Q: What does r²SCAN+rVV10 give for orthorhombic Cu3PdSbSe5 [P2_12_12_1, orthorhombic]?
A: The volume is 21.4 Å^3/atom.

Q: What does r²SCAN+rVV10 give for trigonal TiGeMoS4 [P3m1, trigonal]?
A: The volume is 18.9 Å^3/atom.

Task: estimate the DFT-r2SCAN result for Pd6S [P-31c].
Answer: volume 15.3 Å^3/atom

Q: What does r²SCAN+U give for monoclinic SrY2NiO5 [P2_1/c, monoclinic]?
A: The volume is 13.2 Å^3/atom.

Task: estimate the r²SCAN+rVV10 result for PtV2Te3 [Cm].
Answer: volume 22.6 Å^3/atom

Task: estimate the DFT-r2SCAN result for cubic Pr2IrPt3 [P4_332, cubic].
Answer: volume 19.4 Å^3/atom

Task: estimate the DFT-HSE06 result for orthorhombic Tl2TiO5 [Pnma, orthorhombic].
Answer: volume 12.7 Å^3/atom

Task: estimate the DFT-r2SCAN result for hexagonal Sc2B [P-6m2, hexagonal].
Answer: volume 17.3 Å^3/atom

Q: What does rev-vdW-DF2 give for orthorhombic PoTeSe [P2_12_12_1, orthorhombic]?
A: The volume is 34.7 Å^3/atom.

Q: What does DFT-r2SCAN give for kyanite (Al2SiO5) [P-1]?
A: The volume is 9.2 Å^3/atom.
As measured, it has a volume of 9.13 Å³/atom (diffraction).

Q: What does DFT-r2SCAN give for tetragonal Fe6H [P4/nmm, tetragonal]?
A: The volume is 10.4 Å^3/atom.

Task: estimate the DFT-r2SCAN result for Zn4O2NF [Pc].
Answer: volume 12.4 Å^3/atom

Task: estimate the DFT-r2SCAN result for CsRb3KBaMg8Ga8(NO)F48·2H2O [P1].
Answer: volume 13.8 Å^3/atom

Q: What does DFT-r2SCAN give for tetragonal MgBeSi2 [P4_2/nmc, tetragonal]?
A: The volume is 15.8 Å^3/atom.

Q: What does DFT-r2SCAN give for orthorhombic RuTaO5 [Pbam, orthorhombic]?
A: The volume is 12.0 Å^3/atom.

Task: estimate the DFT-HSE06 result for orthorhombic cobalt(II) bromide (CoBr2) [Pna2_1, orthorhombic].
Answer: volume 33.0 Å^3/atom